NbScO4 (No. 115) by r2SCAN+D3(BJ)-ATM (remark: without LO-TO splitting) => highest zone-center phonon frequency 670 cm-1
Ga3Tl3Se5Te (No. 8) by PET-OMAD-S+D3(BJ) (machine-learned potential) => shear modulus (Hill average) 17.99 GPa, Young's modulus (Hill average) 45.87 GPa, Poisson's ratio (Hill average) 0.275
W2Sn2S3Se5 (P3m1) by PBE+D3(BJ) => formation energy -0.31 eV/atom
ZnPtTi2 (No. 123) by PBE => volume 15.8 Å³/atom
GeSi7 (No. 25) by HSE06 => computed band gap 1.11 eV
GaIn2N3 (No. 8), biaxially strained by -1% in the (010) plane by PBEsol => longest distance from In to its first shell of neighbours 2.180 Å, strain normal to the (010) plane 0.860 %
Pb2BiLiO6 (No. 123) by SevenNet-l3i5 (machine-learned potential) => volume 15.4 Å³/atom
CaCu5-type Co5La by PBEsol => density 8.720 g/cm³, mean distance to the nearest neighbour 2.494 Å, lattice constant a 4.928 Å, lattice constant c 3.926 Å, mean distance from the Co site to its first shell of neighbours 2.437 Å; vs lab value: density = 8.05 g/cm³ (CaCu5 type), a = 5.105, c = 3.966 Å
periclase (MgO), biaxially strained by -2.4% in the (001) plane by r2SCAN => mean electron effective mass 0.36 m_e
OsPAs (No. 31) by HSEsol => computed smallest direct gap 1.699 eV
TiHf2Se6, atomically thin sheet, uniaxially strained in-plane by -2%, normal to a shortest lattice vector by PBEsol => work function 5.25 eV
Rh2CuSe4 (No. 227), biaxially strained by -0.8% in the (001) plane by PBEsol => computed band gap 0.00 eV; vs lab value: unstrained Rh2CuSe4 (spinel, Fd-3m): band gap = 0 eV (a metal, no gap)
Zn2HgCdTe4 (No. 82) by Stillinger-Weber (force field) => elastic constant C44 23.09 GPa, Poisson's ratio (Hill average) 0.327, longitudinal speed of sound in a polycrystal 3.365 km/s, transverse speed of sound in a polycrystal 1.706 km/s, elastic Debye temperature 181.2 K
VAgK2S4 (No. 70) by PBE => volume 27.5 Å³/atom; vs lab value: volume = 26.18 Å³/atom (diffraction)
Zn7S6Se (Imm2) by Stillinger-Weber (force field) (remark: without LO-TO splitting) => highest zone-center phonon frequency 468 cm-1
ZnHgSe2 (No. 186) by PBE (remark: doubtful) => elastic constant C44 16.42 GPa, Poisson's ratio (Hill average) 0.338, longitudinal speed of sound in a polycrystal 3.294 km/s, transverse speed of sound in a polycrystal 1.630 km/s, elastic Debye temperature 181.4 K
PbSi2Ge3 (No. 21), biaxially strained by +1.5% in the (010) plane by PBE => lattice constant a 5.926 Å, lattice constant b 17.32 Å, lattice constant c 5.979 Å, density 5.209 g/cm³, mean distance to the nearest neighbour 2.510 Å, shortest distance from Pb to its first shell of neighbours 2.708 Å
Ga2InAs3 (No. 119) by PBEsol => lattice constant a 4.096 Å, lattice constant c 17.51 Å, density 5.415 g/cm³, mean distance to the nearest neighbour 2.492 Å
GaInSeTe (No. 160) by PET-OMAD-S+D3(BJ) (machine-learned potential) => bulk modulus 35 GPa
ScGaO3 (No. 161) by LDA => mean electron effective mass 0.47 m_e
TiSiO4 (No. 65) by PBE0 => computed smallest direct gap 3.421 eV
CoMn (No. 221), biaxially strained by +1.5% in the (111) plane by LDA => volume 11.0 Å³/atom
Zr2LaNaO6 (No. 51), biaxially strained by +2.4% in the (010) plane by PBE => volume 14.2 Å³/atom
Al3ScO6 (No. 164), biaxially strained by -1% in the (0001) plane by PBEsol => energy relative to the unstrained cell 2.910 meV/atom, mean in-plane stress, positive in tension -4.551 GPa
RuTiO3 (No. 161), under 2.5 GPa by PBEsol => hole mass (harmonic mean over directions) 0.551 m_e
AlB2-type Ni2Th by r2SCAN => volume 18.1 Å³/atom; vs lab value: volume = 17.34 Å³/atom (diffraction)
Au2Na4SbAs (No. 38), biaxially strained by +0.75% in the (100) plane by PBE => hole mass (harmonic mean over directions) 0.306 m_e, energy relative to the unstrained cell 0.382 meV/atom, mean in-plane stress, positive in tension 0.386 GPa
YAl3O6 (R3) by PBEsol => lattice constant a 5.025 Å, lattice constant c 13.18 Å, density 4.595 g/cm³, mean distance to the nearest neighbour 1.906 Å
CaPbSn2O6 (P4/mmm) by PBE (remark: doubtful: it includes the strain energy of another functional's geometry) => formation energy -1.55 eV/atom
TiMoTe4 (No. 164) by rev-vdW-DF2 => density 6.971 g/cm³, mean distance to the nearest neighbour 2.758 Å, lattice constant a 3.656 Å, lattice constant c 13.46 Å, mean distance from the Mo site to its 6 nearest neighbours 2.763 Å
cubic Laves phase Ni2Sc, +1.8% [110]/[001] shear strain by PET-OMat-S (machine-learned potential) => energy relative to the unstrained cell 1.099 meV/atom, shear stress 1.424 GPa
PbMgSSe (P-6m2) by PBEsol => mean electron effective mass 0.40 m_e